As measured, IrMn (P4/mmm) has a volume of 13.53 Å³/atom (diffraction). According to LDA, IrMn (space group P4/mmm, tetragonal) has a volume of 12.2 Å³/atom.

At the GGA-PBEsol level, AsGaS2Te (space group Imm2, orthorhombic) shows a volume of 26.3 Å³/atom.